1. Na2PbSnCl6 (space group R3): HSE06 calculated band-gap energy 4.2 eV
2. CuAsTe (space group P-3m1): HISS+SOC calculated band-gap energy 0.0 eV
3. ZnCdP4 (space group Pc): HSE06 calculated band-gap energy 2.2 eV
4. Pb2CdS2Se (space group Cm): LDA calculated band-gap energy 0.6 eV
5. Pb3SnS4 (space group P4/mmm): HISS calculated band-gap energy 0.4 eV
6. MnAl2Te4 (space group I-42m), +1.12% shear deformation between [001] and [110]: HSE06 calculated band-gap energy 2.0 eV
7. Li2CaMgBr4Cl2 (space group P1), +2% [010] uniaxial strain: HSE06 calculated band-gap energy 5.8 eV
8. RbAlBr3Cl3 (space group P1): HSE06 calculated band-gap energy 3.3 eV
9. Y2S2Se (space group Immm), +4.5% shear deformation between [010] and [100]: HSE06 calculated band-gap energy 2.7 eV
10. AlAsO4 (space group I41/amd): HSE06 calculated band-gap energy 5.0 eV
11. Cs4TlCl5 (space group I4): HISS+SOC calculated band-gap energy 5.2 eV
12. Na2ThSnS4 (space group P2/m): r2SCAN calculated band-gap energy 1.5 eV
13. Sc2InAl2N5 (space group C2/m): HSE06 calculated band-gap energy 3.0 eV
14. Sr2Ir2AlSi (space group P4mm), (001) biaxial strain, ε = -1.5%: r2SCAN calculated band-gap energy 0.0 eV
15. Pb3ZnSTe3 (space group R3m), constrained to the Pb3CdSTe3 lattice: HSE06 (remark: doubtful: the cells may differ in a second way, such as a distortion that only some of them made, so their differences needn't come from the stated change) calculated band-gap energy 0.7 eV
16. ordered In0.25Ga0.75N (space group P-43m): HSE06 calculated band-gap energy 2.2 eV [experimental value: In0.25Ga0.75N (alloy, P63mc): band gap 2.55 eV (film, 105 nm, 295 K, optical transmission)]